Calculated properties

Within r2SCAN meta-GGA, Mo2WSe9 (P-3m1) is found to have a volume per atom of 29.8 Å³ per atom.
ScAlO3 (R32) (R3 configuration, 43% heteroatomic pairs) was studied in DFT (PBE), where its volume per atom equals 10.3 Å³ per atom. Experiment gives ScAlO3 (Pnma) a volume of 9.30 Å³/atom (diffraction).
Fe3HgC (Pm-3m) was studied in DFT-LDA (remark: doubtful), where its volume per atom equals 10.9 Å³ per atom.
anatase TiO2 (I41/amd) (-0.8% biaxial strain in the (100) plane) was studied in Buckingham (force field), where its volume per atom equals 11.2 Å³ per atom. In the lab, unstrained TiO2 (I41/amd) shows a volume of 11.36 Å³/atom (diffraction).
GaInO3 (Cm) was studied in vdW-DF-cx, where its volume per atom equals 12.2 Å³ per atom. Measurements on GaInO3 (P63/mmc) find a volume of 11.42 Å³/atom (diffraction).
ordered Sc0.25Al0.25In0.5N (P2/m) ((001)-plane biaxial strain: -2%) was studied in DFT (PBEsol), where its volume per atom equals 10.9 Å³ per atom.
NbO (Pm-3m) was studied in AM05, where its volume per atom equals 12.3 Å³ per atom. Experimentally, NbO (Pm-3m) has a volume of 12.44 Å³/atom (diffraction).
Within r2SCAN meta-GGA, cubic SrSnO3 (Pm-3m) is found to have a volume per atom of 13.4 Å³ per atom. Experimentally, SrSnO3 (Pnma) has a volume of 13.13 Å³/atom (diffraction).